First-principles data

Compound	Symmetry	expt.	Method	Result
Pd₆TeS₅	R32	-	r²SCAN	mass density 7.433 g/cm³; average nearest-neighbor distance 2.498 Å; cell parameter a 6.440 Å; lattice constant c 17.29 Å; average distance from Te to its 6 nearest neighbors 2.675 Å; average distance from S to its 6 nearest neighbors 2.574 Å
LiMgRh2Zn2	P1	-	r²SCAN	mass density 7.359 g/cm³; average nearest-neighbor distance 2.599 Å; cell parameter a 5.172 Å; b lattice parameter 5.174 Å; lattice constant c 6.715 Å; average distance from Mg to its 14 nearest neighbors 2.814 Å
Yb₂PdIr₃	R3̄m	-	r²SCAN	mass density 16.30 g/cm³; lattice constant c 13.16 Å; average distance from Pd to its 6 nearest neighbors 2.667 Å
TaNb₃Co₄P₄	Pm	-	r²SCAN	mass density 9.033 g/cm³; average nearest-neighbor distance 2.337 Å; cell parameter a 6.101 Å; b lattice parameter 3.573 Å; lattice constant c 6.908 Å; β (conventional cell) 90.03 degrees
ordered Mo₀.₃₇₅W₀.₆₂₅N	C2/m	-	r²SCAN	mass density 13.61 g/cm³; average nearest-neighbor distance 2.155 Å; cell parameter a 23.54 Å; b lattice parameter 2.842 Å; lattice constant c 4.918 Å; β (conventional cell) 102.0 degrees
Hf3Zr2TiGe3	Amm2	-	r²SCAN	mass density 9.491 g/cm³; average nearest-neighbor distance 2.722 Å; cell parameter a 3.734 Å; b lattice parameter 12.68 Å; lattice constant c 7.272 Å; average distance from Ti to its 4 nearest neighbors 2.630 Å
ordered PdSe₀.₅S₀.₅	P4₂	-	r²SCAN	mass density 7.174 g/cm³; average nearest-neighbor distance 2.388 Å; cell parameter a 6.638 Å; lattice constant c 6.806 Å; average distance from Se to its 4 nearest neighbors 2.421 Å; average distance from S to its 4 nearest neighbors 2.397 Å
PtPd4Ag2Au2	Immm	-	r²SCAN	mass density 14.18 g/cm³; average nearest-neighbor distance 2.807 Å; cell parameter a 3.962 Å; b lattice parameter 8.520 Å; lattice constant c 8.536 Å; average distance from Ag to its 12 nearest neighbors 2.839 Å
CaAgP	P6̄2m	a = 7.045, c = 4.174 Å (diffraction)	r²SCAN	mass density 4.965 g/cm³; average nearest-neighbor distance 2.759 Å; cell parameter a 7.035 Å; lattice constant c 4.189 Å; average distance from P to its 9 nearest neighbors 2.852 Å
V4NiRh3	Amm2	-	r²SCAN	mass density 9.071 g/cm³; average nearest-neighbor distance 2.469 Å; average distance from Rh to its 13 nearest neighbors 2.698 Å; average distance from Ni to its 13 nearest neighbors 2.688 Å
Mg₂Hf₂CuAgZn₂	P4̄m2	-	r²SCAN	mass density 8.625 g/cm³; average nearest-neighbor distance 2.779 Å; average distance from Cu to its 8 nearest neighbors 2.773 Å; average distance from Ag to its 8 nearest neighbors 2.843 Å
TaAgPdCu	P4/nmm	-	r²SCAN	mass density 12.49 g/cm³; average nearest-neighbor distance 2.695 Å; average distance from Ag to its 12 nearest neighbors 2.787 Å; average distance from Pd to its 12 nearest neighbors 2.785 Å
Li₃AlCu₁₂	Im3̄m	-	r²SCAN	mass density 7.177 g/cm³; average nearest-neighbor distance 2.547 Å; cell parameter a 7.211 Å; average distance from Li to its 12 nearest neighbors 2.548 Å; average distance from Al to its 12 nearest neighbors 2.553 Å
Li₂RaGeTeSe₃	Cm	-	HSE06	mass density 4.955 g/cm³; average nearest-neighbor distance 2.574 Å; cell parameter a 8.825 Å; b lattice parameter 9.965 Å; lattice constant c 6.724 Å; β (conventional cell) 129.9 degrees
Ba2PdAg3Ga4	P-4m2	-	r²SCAN	mass density 7.093 g/cm³; average nearest-neighbor distance 2.818 Å; average distance from Ba to its 18 nearest neighbors 3.614 Å
Co₂Au₁₀InSn₃	Cm	-	PBEsol	mass density 15.14 g/cm³; average nearest-neighbor distance 2.758 Å; cell parameter a 10.64 Å; b lattice parameter 8.928 Å; lattice constant c 7.737 Å; β (conventional cell) 130.2 degrees